{"formula": "monoclinic C₃H₉ISn", "sg": "P2₁/m, No. 11", "case": "at 1.5 GPa", "xc": "r2SCAN+D3(BJ)", "volume per atom [Å³/atom]": 11.6}
{"formula": "Cu4ZnCdSn2S8", "sg": "C2", "xc": "HSEsol", "calculated energy band gap [eV]": 1.28}
{"formula": "trigonal Al₄As₅BiIn₂", "sg": "P3m1, No. 156", "case": "-1.5% biaxial strain in the (0001) plane", "xc": "MACE-MPA-0 (machine-learned potential)", "volume per atom [Å³/atom]": 26.3}
{"formula": "tetragonal FeNi₄Pd₄", "sg": "I4/mmm, No. 139", "xc": "AM05", "DOS near EF (about ±0.2 eV) [states/eV per atom]": 1.105, "DOS spin polarization near EF [%]": -71.84, "largest local spin magnetic moment μ_spin [μB]": 3.094}
{"formula": "rhombohedral Cd₅Mg₂S₆Se", "sg": "R3m, No. 160", "xc": "DFT-PBEsol", "volume per atom [Å³/atom]": 24.6}
{"formula": "rhombohedral Mg₆S₃Se₂Te", "sg": "R3m, No. 160", "xc": "hybrid DFT (HSE06)", "calculated energy band gap [eV]": 2.24}
{"formula": "tetragonal N₂O₅Zr₄", "sg": "I4cm, No. 108", "case": "+2% biaxial strain in the (110) plane", "xc": "DFT (r2SCAN)", "out-of-plane strain ε⊥ for the (110) orientation [%]": -1.531}
{"formula": "monoclinic Al₄CdSe₇", "sg": "C2/c, No. 15", "xc": "SevenNet-0+D3(BJ) (machine-learned potential)", "compression modulus [GPa]": 40}
{"formula": "Co4FePtNi12", "sg": "P-1", "case": "-2% uniaxial strain along [100]", "xc": "DFT-PBEsol", "distance from nickel to the furthest atom in its first coordination sphere [Å]": 2.633, "strain averaged over the two transverse directions [%]": 0.610}
{"formula": "trigonal Al₂Co₈MoTi", "sg": "P3m1, No. 156", "xc": "SevenNet-l3i5 (machine-learned potential)", "formation energy [eV per atom]": -0.24}
{"formula": "trigonal C₆Nb₂Si₃W", "sg": "P3m1, No. 156", "xc": "DFT (r2SCAN)", "lattice parameter a [Å]": 3.185, "lattice parameter c [Å]": 16.39, "density [g/cc]": 6.064, "mean nearest-neighbour (NN) spacing [Å]": 1.953}
{"formula": "tetragonal O₅Ti₄", "sg": "I4/m, No. 87", "case": "+3% uniaxial strain along [001]", "xc": "DFT (r2SCAN)", "strain averaged over the two transverse directions [%]": -0.548}
{"formula": "YAl3O6", "sg": "R-3", "xc": "vdW-DF", "calculated energy band gap [eV]": 5.37}
{"formula": "tetragonal ordered CoMoSi₁.₅Ge₀.₅", "sg": "P4mm, No. 99", "xc": "r2SCAN+rVV10", "DOS near EF (about ±0.2 eV) [states/eV per atom]": 0.737}
{"formula": "monoclinic ScSe₂", "sg": "C2/m, No. 12", "xc": "DFT-PBEsol", "compression modulus [GPa]": 46}
{"formula": "cubic FeNi₂Sb", "sg": "Fm3̄m, No. 225", "xc": "DFT-PBEsol", "remark": "not the ground state; without LO-TO splitting", "maximum zone-center phonon frequency (no LO-TO splitting) [cm⁻¹]": 200}
{"formula": "tetragonal GeMn₂Se₄", "sg": "I4̄2m, No. 121", "case": "-2.4% uniaxial strain along [001]", "xc": "DFT-PBEsol", "magnetic moment [Bohr magnetons per atom]": 0.00}
{"formula": "MgIr2Sn2", "sg": "Pmmn", "xc": "r2SCAN+rVV10+SOC", "DOS near EF (about ±0.2 eV) [states/eV per atom]": 0.381}
{"formula": "trigonal Cd₅MgS₅Se", "sg": "P3m1, No. 156", "xc": "HSEsol", "calculated energy band gap [eV]": 1.74}
{"formula": "rhombohedral As₂B₅In₃P₆", "sg": "R3m, No. 160", "xc": "PET-OMAD-S (machine-learned potential)", "volume per atom [Å³/atom]": 15.9}
{"formula": "tetragonal CrCu₃Pt₄", "sg": "I4/mmm, No. 139", "xc": "DFT-PBEsol", "formation energy [eV per atom]": -0.18}
{"formula": "rhombohedral S₇SeSn₃Zr", "sg": "R3m, No. 160", "xc": "DFT (r2SCAN)", "electron effective mass [m0]": 0.43}
{"formula": "orthorhombic SSeSn", "sg": "Pbcm, No. 57", "experiment": "SSeSn (alloy, P-3m1): band gap = 1.59 eV (nanostructure, diffuse reflectance)", "xc": "DFT (LDA)", "calculated energy band gap [eV]": 1.47}
{"formula": "Ni2B", "sg": "I4/mcm", "xc": "DFT-PBEsol", "DOS near EF (about ±0.2 eV) [states/eV per atom]": 0.607}